DFT results

- V4AlSn in I422: DFT (LDA) volume 14.9 Å³/atom
- Ta5W4Mo in P4/mmm, +1.5% uniaxial strain along [110]: PET-MAD-S 1.6 (machine-learned potential) volume 16.9 Å³/atom
- SrBi2O6 in P-31m: DFT-PBEsol volume 16.0 Å³/atom; vs lab value: volume = 15.77 Å³/atom (diffraction)
- rhombohedral ZnSnSi2O6 in R-3, no. 148: rev-vdW-DF2 volume 12.7 Å³/atom
- La2Sc3LuO9 in P3m1: DFT-HSE06 volume 13.1 Å³/atom
- monoclinic Ta2Se3 in P21/m, no. 11, +1.5% strain applied along the [100] axis: DFT-r2SCAN volume 20.5 Å³/atom
- orthorhombic CaLaY2Te4 in Imma, no. 74, Imma ordered phase, 62% dissimilar pairs: DFT-r2SCAN volume 31.3 Å³/atom
- Mg3Co4Ga in P4/mmm: DFT-r2SCAN (remark: doubtful: it relaxed to a cell whose proportions differ from the given one's by over 8%) volume 13.5 Å³/atom
- rhombohedral Ca3Ni8In in R3m, no. 160, external pressure of 5 GPa: PET-OMat-S (machine-learned potential) volume 14.3 Å³/atom
- trigonal Ni4Cu5Sn3 in P3m1, no. 156: DFT-PBEsol volume 13.1 Å³/atom
- L12 CoPt3, ε_biax = +2% in the (110) plane: PET-OMat-S (machine-learned potential) volume 15.0 Å³/atom; vs lab value: unstrained CoPt3 (Pm-3m): volume = 14.06 Å³/atom (diffraction)
- monoclinic In2SeS in P21/m, no. 11: DFT (LDA) volume 26.5 Å³/atom